Simulation summary

compound; space group; case; measured; method; remark; result
SnSi3; P-4m2; +2% biaxial strain in the (110) plane; -; GFN1-xTB (tight binding); -; "energy difference ΔE with respect to the unstrained lattice 6.162 meV/atom; mean in-plane stress σ_∥ (positive = tensile) 2.018 GPa"
YScSi2O7; C2/m; C2 order with 67% unlike pairs; -; MACE-MPA-0 (machine-learned potential); -; "speed of sound (shear waves, polycrystal) 4.140 km/s; θ_D^el 592.8 K"
Cd₂TiSnO₆; R3; ε_biax = -1% in the (0001) plane; -; LAK; -; theoretical E_g (direct) 3.246 eV
MgCuAsCl; I-4m2; -; -; DFT-PBEsol; -; theoretical E_gap 0.00 eV
RuCoPd₂Si₈; P4mm; ε_biax = +1.5% in the (001) plane; -; DFT-PBEsol; -; "unit-cell edge length a 3.905 Å; c-axis length 11.61 Å; calculated density 5.607 g/cm^3; average nearest-neighbor distance ⟨d_NN⟩ 2.393 Å; distance from silicon to the closest atom in its first coordination shell 2.298 Å; longest Si bond length in the first coordination shell 2.887 Å"
ordered Mg₀.₂₅Cd₀.₃₇₅Hg₀.₃₇₅O; Pm; -; -; DFT (LDA); -; theoretical E_gap 0.15 eV
3R-MoSSe; R3m; ε_biax = +1% in the (0001) plane; -; GFN1-xTB (tight binding); doubtful: it relaxed to a cell whose proportions differ from the given one's by over 8%; "directionally averaged hole effective mass (harmonic mean) 1.162 m0; energy difference ΔE with respect to the unstrained lattice 1.976 meV/atom; mean in-plane stress σ_∥ (positive = tensile) 1.650 GPa"
ordered ReSe₀.₅Te₁.₅; P3m1; -; -; DFT-PBE; -; "DOS within ~0.2 eV of E_F 0.741 states/eV per atom; spin polarization ratio near the Fermi energy 33.01 %"
GePdO₂; Imma; -; -; DFT-PBE; -; "calculated density 6.345 g/cm^3; average nearest-neighbor distance ⟨d_NN⟩ 2.058 Å; unit-cell edge length a 5.206 Å; length of lattice vector b 9.446 Å; c-axis length 4.492 Å; mean Ge-site bond distance (CN = 4) 2.111 Å"
CuHFCl; R3m; ε_biax = -1% in the (0001) plane; -; PBE+D3(BJ); doubtful; directionally averaged hole effective mass (harmonic mean) 0.881 m0
Sc₂InN₃; P-3m1; -1% [0001] uniaxial strain; -; DFT-PBE; -; theoretical E_g (direct) 2.149 eV
LiCl (lithium chloride); P6₃mc; ε_biax = -1.6% in the (0001) plane; -; MACE-MPA-0 (machine-learned potential); -; "energy difference ΔE with respect to the unstrained lattice 1.472 meV/atom; mean in-plane stress σ_∥ (positive = tensile) -0.697 GPa"
KBi₂; Fd-3m; +3.6% biaxial strain in (001), no Poisson relaxation; -; DFT-r2SCAN; -; "average nearest-neighbor distance ⟨d_NN⟩ 3.617 Å; distance from potassium to the closest atom in its first coordination shell 3.982 Å; longest K bond length in the first coordination shell 4.231 Å"
HfNb₃C₂N₂; P-6m2; -; -; DFT-PBE; -; "calculated density 9.399 g/cm^3; average nearest-neighbor distance ⟨d_NN⟩ 2.227 Å; unit-cell edge length a 3.090 Å; c-axis length 10.88 Å; mean Hf-site bond distance (CN = 6) 2.244 Å"
ordered Sn₀.₂Si₀.₈C; I-4m2; -; -; GFN1-xTB (tight binding); -; incompressibility 196 GPa
rock salt aluminum nitride; -; -; AlN (P63mc): shear modulus = 131 GPa (ceramic, average over several tests, plate impact tests), Young's modulus = 310 GPa (ceramic, 99.8% pure), Poisson's ratio = 0.25 (ceramic, 298 K); SevenNet-l3i5 (machine-learned potential); -; "G_H 176.1 GPa; VRH Young's modulus 433.5 GPa; elastic constant C11 390.5 GPa; elastic constant C12 207.6 GPa; elastic constant C44 272.6 GPa; Poisson's ratio ν_H in the Hill approximation 0.231"
Li₆NbAsO₈; P2; +3% [010] uniaxial strain; -; PET-MAD-S 1.6+D3(BJ) (machine-learned potential); -; "energy difference ΔE with respect to the unstrained lattice 3.641 meV/atom; σ_uniaxial (tensile > 0) 4.291 GPa"
SiO₂ (silica); Fd-3m; at 1.5 GPa; SiO2 (Fd-3m) at ambient pressure: volume = 15.04 Å³/atom (diffraction); non-SCC DFTB (tight binding); -; average volume per atom 16.1 Å³/atom
macedonite (PTO); -; at 8 GPa; -; DFT-r2SCAN; -; theoretical E_gap 1.94 eV
Zn₂As₂O₇ (zinc pyroarsenate); C2/m; -; -; DFT-PBE; -; "distance from arsenic to the closest atom in its first coordination shell 1.709 Å; longest As bond length in the first coordination shell 1.746 Å"
HgSO4; F-43m; -; -; PBE+D3(BJ); -; softest optical mode frequency at q = 0 (negative if unstable) -154.4 cm⁻¹
YLuTa₂O₈; P2; ε_biax = +3% in the (001) plane; -; DFT-PBEsol; -; "energy difference ΔE with respect to the unstrained lattice 15.07 meV/atom; mean in-plane stress σ_∥ (positive = tensile) 6.426 GPa"
In₂SbBr; P-6m2; at 1 GPa; -; PBE+D3(BJ); -; DOS within ~0.2 eV of E_F 0.337 states/eV per atom
ordered GeZr₀.₅Ti₀.₅O₃; Pmm2; -; -; DFT-PBE; -; theoretical E_g (direct) 2.003 eV
perovskite potassium zinc fluoride; -; -2% [001] uniaxial strain; -; PET-OMat-S (machine-learned potential); -; "energy difference ΔE with respect to the unstrained lattice 1.771 meV/atom; σ_uniaxial (tensile > 0) -2.033 GPa"
Rb₄GeS₄; P-43m; -; -; SevenNet-0 (machine-learned potential); without LO-TO splitting; highest Γ-point phonon frequency 317 cm⁻¹
ordered Ta₀.₅Nb₀.₅N; P-6m2; -; -; PET-MAD-S 1.6 (machine-learned potential); -; incompressibility 282 GPa
V₆SbN₂; P312; -; -; DFT (LDA); -; E_form -0.44 eV per atom
HgMg₂Se₃; P-3m1; -; -; SCAN; doubtful: it includes the strain energy of another functional's geometry; E_form -0.92 eV per atom
In₂BN₃; P3m1; -; -; SCAN; -; CBM effective mass 0.10 m0
LaAgSeTe; P2₁/c; -; -; SevenNet-0+D3(BJ) (machine-learned potential); -; softest optical mode frequency at q = 0 (negative if unstable) 40.97 cm⁻¹
GeZn₆O₇; C2/m; -; -; DFT-r2SCAN; -; theoretical E_gap 1.28 eV